{"compound": "RuTiTe", "space_group": "F-43m, no. 216", "method": "r2SCAN", "static ε_r": 29}
{"compound": "BeSnF4", "space_group": "P21/m", "method": "r2SCAN", "remark": "without LO-TO splitting", "highest optical phonon frequency at Γ [cm^-1]": 817}
{"compound": "Re2WRb4O12", "space_group": "C2, no. 5", "method": "r2SCAN, of the electrons alone, at long wavelengths", "n": 1.558, "double refraction": 0.005}
{"compound": "Bi3O2SCl3", "space_group": "P4mm, no. 99", "system": "gap: HSE06, wavelength: 589, thickness: 500", "method": "an independent-particle absorption spectrum (r2SCAN+rVV10, shifted to HSE06's gap)", "calculated absorption onset offset E_onset − E_g [eV]": 0.00, "spread in the absorption edge across light polarizations [eV]": 1.37, "α at λ = 589 nm [per μm]": 16.46, "maximum theoretical power conversion efficiency (PCE) of a solar absorber layer 500 nm thick [%]": 31.1, "index of refraction at 589 nm": 3.41, "birefringence at 589 nm": 1.364}
{"compound": "cubic stannous telluride", "system": "NM calculation", "measured": "SnTe (Fm-3m): volume 31.55 Å³/atom (diffraction)", "method": "r2SCAN", "cell volume per atom [A^3/atom]": 32}
{"compound": "Al2K2Sb2O7", "space_group": "P-3m1, no. 164", "measured": "volume 17.00 Å³/atom (293 K, diffraction)", "method": "HSE06", "cell volume per atom [A^3/atom]": 17}
{"compound": "sodium lutetium germanate", "space_group": "Pnma, no. 62", "method": "r2SCAN", "static ε_r": 8}
{"compound": "LiKSe", "space_group": "P63/mmc, no. 194", "method": "r2SCAN+rVV10", "static ε_r": 7}
{"compound": "AgBaHTe", "space_group": "P3m1, no. 156", "method": "HSE06", "calculated bandgap energy [eV]": 2.1}
{"compound": "Pt4CsP2", "space_group": "Cmmm, no. 65", "method": "r2SCAN", "net magnetization [μB/atom]": 0.0}
{"compound": "Ta2Na2O5F2", "space_group": "I41md, no. 109", "measured": "Ta2Na2O5F2 (β, C2/m): density 6.02 g/cm³ (direct density measurement)", "method": "r2SCAN", "volumetric mass density [g/cm3]": 6.08, "energy relative to competing phases [meV/atom]": 22, "cohesion energy [eV per atom]": 6.15}
{"compound": "Cu3Se8", "space_group": "R-3, no. 148", "method": "r2SCAN", "reflectivity at 633 nm [%]": 21, "localized surface plasmon resonance quality factor −ε_1/ε_2 at 633 nm": 0.00, "633 nm reflectivity contrast between light polarizations [points]": 9}